HSE06 predicts that HfTiNb2Si4 in Pmmm has a calculated bandgap energy of 0.00 eV.

SCAN predicts that SnGe4SiN8 in I-4 has a calculated bandgap energy of 2.03 eV.

HSE06 predicts that Ir2BaB2 in I4/mmm, tetragonal has a calculated bandgap energy of 0.00 eV.

SOGGA11 gives Ca4Mg4Si3Ge in I4mm (+1% biaxial strain in the (001) plane) a calculated bandgap energy of 0.37 eV.

rVV10 predicts that germanium tetrafluoride (GeF4) in C2/c, monoclinic has a calculated bandgap energy of 5.04 eV.

r²SCAN predicts that RbCsH2 in P4/mmm, tetragonal (-1.2% biaxial strain in the (110) plane) has a calculated bandgap energy of 3.17 eV.

GGA-PBEsol predicts that Au2KP in I-42d, tetragonal (+1.5% biaxial strain in the (001) plane, other dimensions held) has a calculated bandgap energy of 0.66 eV.

Hartree-Fock gives SnCdCu2Te4 in I-42m, tetragonal (+3% uniaxial strain along [110]) (remark: doubtful) a calculated bandgap energy of 6.04 eV.

SCAN0 gives Pb2AlBiO6 in Fm-3m (on the lattice of Ba2AlBiO6) a calculated bandgap energy of 2.24 eV.

HSE06 gives CuSr2O2I in R-3m, rhombohedral a calculated bandgap energy of 4.16 eV.

HSE06 gives HfZrSe2Te2 in P2/m, monoclinic (+3% uniaxial strain along [100]) a calculated bandgap energy of 0.00 eV.

Experimentally, SnS2 (hexagonal, P-3m1) at ambient pressure has a band gap of 2.3 eV. B1WC predicts that tin disulfide (SnS2) in Fd-3m, cubic (at 3 GPa) has a calculated bandgap energy of 2.06 eV.

GGA-PBEsol gives GaNi9Ge2 in I4/mmm, tetragonal (I4/mmm order with 56% unlike pairs) a calculated bandgap energy of 0.00 eV.

In experiments on CuScO2 (R-3m), the optical gap is 3.88 eV (3-layer polytype, powder, UV-vis absorption spectra). HSE06 gives delafossite CuScO2 in R-3m, rhombohedral a calculated bandgap energy of 3.66 eV.

HSE06 predicts that Pt4ScBa3 in P4/mmm, tetragonal has a calculated bandgap energy of 0.00 eV.

HSE06 predicts that Pt2Zr2S3Se5 in Pm, monoclinic has a calculated bandgap energy of 0.65 eV.

PBEsol+DMFT gives MnInLi2Se4 in P2/m, monoclinic a calculated bandgap energy of 0.00 eV.

M06-SX predicts that IrBaK2O4 in I-4m2, tetragonal has a calculated bandgap energy of 2.95 eV.

WC gives AlMo6Si in P4/mmm, tetragonal (on the lattice of Fe6AlSi) a calculated bandgap energy of 0.00 eV.

GGA-PBEsol predicts that Rh3NiGa2 in P-3m1 (-2% uniaxial strain along [1-100]) has a calculated bandgap energy of 0.00 eV.

r²SCAN predicts that AuPtRh2Mg4 in R-3m, rhombohedral has a calculated bandgap energy of 0.00 eV.

r²SCAN predicts that Sr3Mg2Ag2Bi4 in P-3m1 (+2.4% biaxial strain in the (0001) plane) has a calculated bandgap energy of 0.00 eV.

HISS gives ScPtCo2 in P4/mmm (spins parallel) a calculated bandgap energy of 0.00 eV.

r²SCAN gives La2Cu2PbSn in P-6m2 (+1.6% biaxial strain in the (0001) plane, other dimensions held) a calculated bandgap energy of 0.00 eV.

HSE06 gives Al2PbCaO5 in Cm, monoclinic a calculated bandgap energy of 3.14 eV.

HSE06 gives BaSrCa2Bi2O in I4mm a calculated bandgap energy of 1.21 eV.

v2-sregTM predicts that AgY4Mg3 in P4/mmm, tetragonal (on the lattice of Mg3La4Ag) has a calculated bandgap energy of 0.00 eV.

HSE06 predicts that Mg2La3Sn in Cmmm (+2.4% uniaxial strain along [010]) has a calculated bandgap energy of 0.00 eV.

EV93 predicts that Sc3Fe2Co6Ni in R-3m has a calculated bandgap energy of 0.00 eV.

GGA-PBEsol gives Mn4GeTe5 in R-3m, rhombohedral (remark: not the ground state) a calculated bandgap energy of 0.00 eV.

GGA-PBEsol gives AuPdV2 in P4/mmm, tetragonal a calculated bandgap energy of 0.00 eV.

HSE06 gives Ga2Ru3Ti5 in P3m1, trigonal a calculated bandgap energy of 0.00 eV.